BaCa2SeO6 in R-3, +2% biaxial strain parallel to (0001), zero out-of-plane strain
functional: PET-OMat-S (machine-learned potential)
remark: without LO-TO splitting
top optical phonon: 603 cm-1

ordered Cd0.625Hg0.375S in P3m1, -1% (0001) biaxial strain
functional: PET-MAD-S 1.6+D3(BJ) (machine-learned potential)
remark: without LO-TO splitting
top optical phonon: 307 cm-1

CaMg2Ag2 in I4/mmm, +1% (100) biaxial strain
functional: HSE06 hybrid DFT
remark: doubtful: the k-mesh, or the interpolation on it, may be too coarse; without LO-TO splitting
top optical phonon: 274 cm-1

K3ScCl6 in R-3, +2.4% [0001] uniaxial strain, lateral dimensions fixed
functional: MACE-MPA-0 (machine-learned potential)
remark: without LO-TO splitting
top optical phonon: 265 cm-1

A15 Ta3Au, +0.5% axial strain in the [001] direction
functional: MACE-MPA-0 (machine-learned potential)
remark: without LO-TO splitting
top optical phonon: 88 cm-1

SnCdZn6Se8 in P-42m
functional: PET-OMat-S (machine-learned potential)
remark: without LO-TO splitting
top optical phonon: 208 cm-1

HfPtS2 in R-3m
functional: r2SCAN meta-GGA
remark: without LO-TO splitting
top optical phonon: 460 cm-1

ordered TiS0.5Se1.5 in Pm, +3% axial strain in the [100] direction
functional: r²SCAN+D3(BJ)
remark: without LO-TO splitting
top optical phonon: 354 cm-1

BaCu4As2 in Cmmm, +2.4% (100) biaxial strain
functional: r2SCAN meta-GGA
remark: without LO-TO splitting
top optical phonon: 259 cm-1

LaRuCoAs2 in I-4m2
functional: GGA-PBEsol
remark: without LO-TO splitting
top optical phonon: 303 cm-1

TaV2SiC4 in P3m1, -2% biaxial strain in the (10-10) plane
functional: GGA-PBEsol
remark: without LO-TO splitting
top optical phonon: 766 cm-1

RbK2InCl4 in P2/m, +1.5% biaxial strain in the (001) plane, other dimensions held
functional: GGA-PBEsol
remark: without LO-TO splitting
top optical phonon: 141 cm-1

CaAg2S2 in I4/mmm
functional: r2SCAN meta-GGA
remark: without LO-TO splitting
top optical phonon: 280 cm-1

Nb3Zn2In in P4/mmm, on the lattice of Hf3Zn2In
functional: r2SCAN meta-GGA
remark: without LO-TO splitting
top optical phonon: 204 cm-1

LiMn3S4F2 in P-3m1, +1% axial strain in the [11-20] direction
functional: r²SCAN+rVV10
remark: without LO-TO splitting
top optical phonon: 381 cm-1

Be3Cd5S8 in R3m
functional: PET-MAD-S 1.6 (machine-learned potential)
remark: without LO-TO splitting
top optical phonon: 651 cm-1

ordered SnS0.2Se0.4Te0.4 in R3m
functional: r2SCAN meta-GGA
remark: without LO-TO splitting
top optical phonon: 197 cm-1

BaRu2C2 in I4/mmm
functional: HSE06 hybrid DFT
remark: without LO-TO splitting
top optical phonon: 545 cm-1

HfAlC2 in P4/mmm
functional: PET-MAD-S 1.6 (machine-learned potential)
remark: without LO-TO splitting
top optical phonon: 716 cm-1

AlB2N3 in P63mc, at 4 GPa
functional: GGA-PBEsol
remark: without LO-TO splitting
top optical phonon: 1251 cm-1

NiBi2 in C2/m, +2.4% uniaxial strain along [001], other dimensions held
functional: PET-OMat-S (machine-learned potential)
remark: without LO-TO splitting
top optical phonon: 199 cm-1

C4F12P2 in P-1, at p = 1 GPa
functional: r²SCAN+D3(BJ)
remark: without LO-TO splitting
top optical phonon: 1191 cm-1

AuPt in P-6m2
functional: N12
remark: without LO-TO splitting
top optical phonon: 126 cm-1

GdCuO2 in P63/mmc, -2% (0001) biaxial strain
functional: GGA-PBEsol
remark: without LO-TO splitting
top optical phonon: 723 cm-1

ScNaSe2 in R3m
functional: GGA-PBEsol
remark: without LO-TO splitting
top optical phonon: 290 cm-1

MgCrO4 in I41/amd
functional: GGA-PBEsol
remark: without LO-TO splitting
top optical phonon: 964 cm-1

TiNbCN in I-4m2
functional: PET-MAD-S 1.6 (machine-learned potential)
remark: without LO-TO splitting
top optical phonon: 577 cm-1

ordered Mg0.4Cd0.4Zn0.2S in Imm2
functional: GGA-PBEsol
remark: without LO-TO splitting
top optical phonon: 394 cm-1

dimagnesium silicide (Mg2Si) in Fm-3m, +3% biaxial strain parallel to (110), zero out-of-plane strain
functional: GGA-PBEsol
remark: without LO-TO splitting
top optical phonon: 266 cm-1
lab value: unstrained Mg2Si (Fm-3m): highest zone-centre phonon 267 cm⁻¹ (at 300 K)

Si2CGe in P63mc
functional: N12
remark: without LO-TO splitting
top optical phonon: 731 cm-1

AlRhPdZn in F-43m
functional: HSE06 hybrid DFT
remark: without LO-TO splitting
top optical phonon: 276 cm-1

ZrSn2S3Se3 in P3m1, +1.5% uniaxial strain along [11-20]
functional: r²SCAN+D3(BJ)
remark: without LO-TO splitting
top optical phonon: 329 cm-1